{"formula": "BiNbO₄", "sg": "Cm", "xc": "HSE06", "calculated smallest direct gap [eV]": 4.520, "experimental value": "BiNbO4 (P-1): optical gap = 3.36 eV (at an unstated temperature, by diffuse reflectance, on a polycrystal)"}